Computed values

- Pt4NiGe5 (space group P3m1): DFT-PBE ρ 11.32 g/cc, ⟨d$_{NN}$⟩ 2.507 Å, lattice parameter a 3.932 Å, lattice parameter c 13.18 Å, mean radius of the first coordination shell around the germanium site 2.629 Å
- VS$_{2}$ (space group P-3m1): PBE+D3(BJ) ρ 3.988 g/cc, ⟨d$_{NN}$⟩ 2.332 Å, lattice parameter a 3.138 Å, lattice parameter c 5.616 Å, ⟨d$_{NN}$⟩ (V site, 6-fold coordination) 2.332 Å [measured: a = 3.221, c = 5.755 Å (octahedral coordination)]
- CuAu-I ordered InGaAs$_{2}$ (space group P-4m2): DFT-PBE ρ 5.223 g/cc, ⟨d$_{NN}$⟩ 2.553 Å, lattice parameter a 4.210 Å, lattice parameter c 5.997 Å, shortest interatomic distance involving Ga 2.519 Å
- InB5N6 (space group P-6m2): rVV10 ρ 3.005 g/cc, ⟨d$_{NN}$⟩ 1.645 Å, lattice parameter a 2.849 Å, lattice parameter c 19.89 Å, ⟨d$_{NN}$⟩ (In site, 3-fold coordination) 1.645 Å
- fcc Sb: DFT (LDA) ρ 7.923 g/cc, ⟨d$_{NN}$⟩ 3.305 Å, lattice parameter a 4.673 Å, ⟨d$_{NN}$⟩ (Sb site, 12-fold coordination) 3.305 Å [measured: a = 4.61 Å (diffraction); Sb (trigonal, R-3m): density 6.691 g/cm³ (single crystal, 298 K)]
- ScGaN$_{2}$ (space group Imma): DFT-PBEsol ρ 5.721 g/cc, ⟨d$_{NN}$⟩ 2.146 Å, lattice parameter a 6.209 Å, b 8.676 Å, lattice parameter c 6.150 Å
- TaWAl (space group P-6m2): DFT-PBEsol ρ 13.10 g/cc, ⟨d$_{NN}$⟩ 2.674 Å, lattice parameter a 4.607 Å, lattice parameter c 2.702 Å, ⟨d$_{NN}$⟩ (Ta site, 11-fold coordination) 2.844 Å
- MoWAl (space group I4mm): DFT-PBEsol ρ 11.09 g/cc, ⟨d$_{NN}$⟩ 2.673 Å, lattice parameter a 3.228 Å, lattice parameter c 8.818 Å, ⟨d$_{NN}$⟩ (W site, 14-fold coordination) 2.888 Å
- Li$_{2}$PbIn (space group I4/mmm): DFT-PBE ρ 6.544 g/cc, ⟨d$_{NN}$⟩ 3.001 Å, lattice parameter a 9.955 Å, lattice parameter c 6.881 Å
- AlB4P5 (space group Fmm2): PBE+D3(BJ) ρ 2.184 g/cc, ⟨d$_{NN}$⟩ 1.956 Å, lattice parameter a 3.390 Å, b 34.43 Å, lattice parameter c 5.865 Å, ⟨d$_{NN}$⟩ (P site, 3-fold coordination) 1.957 Å
- cubic CsO$_{4}$Cl, +2.4% (001) biaxial strain: DFT-PBE ρ 2.820 g/cc, ⟨d$_{NN}$⟩ 1.784 Å, min. Cs–1NN distance 3.368 Å, longest Cs bond length in the first coordination shell 3.503 Å, ε$_{zz}$ (z normal to the (001) plane) -1.171 % [measured: unstrained CsO4Cl (phase not stated): density 3.327 g/cm³ (277 K, orthorhombic)]
- TiHfCO (space group R3m): DFT-PBEsol ρ 9.676 g/cc, ⟨d$_{NN}$⟩ 2.176 Å, lattice parameter a 3.130 Å, lattice parameter c 15.44 Å, ⟨d$_{NN}$⟩ (O site, 6-fold coordination) 2.283 Å
- Ti2SeS (space group P-6m2): DFT-PBEsol ρ 5.583 g/cc, ⟨d$_{NN}$⟩ 2.484 Å, lattice parameter a 3.279 Å, lattice parameter c 6.605 Å, ⟨d$_{NN}$⟩ (Ti site, 6-fold coordination) 2.513 Å
- Tl2TeCl6 (space group Fm-3m), -2% uniaxial strain along [001]: DFT (LDA) ρ 5.403 g/cc, ⟨d$_{NN}$⟩ 2.717 Å, min. Te–1NN distance 2.508 Å, longest Te bond length in the first coordination shell 2.519 Å, average strain perpendicular to the loading direction 0.783 %
- LuI$_{2}$ (space group Fm-3m): DFT-PBEsol ρ 7.235 g/cc, ⟨d$_{NN}$⟩ 3.173 Å, lattice parameter a 7.329 Å, ⟨d$_{NN}$⟩ (I site, 4-fold coordination) 3.173 Å
- TaAsF (space group P3m1): PBE+D3(BJ) ρ 9.466 g/cc, ⟨d$_{NN}$⟩ 2.414 Å, lattice parameter a 2.895 Å, ⟨d$_{NN}$⟩ (As site, 3-fold coordination) 2.759 Å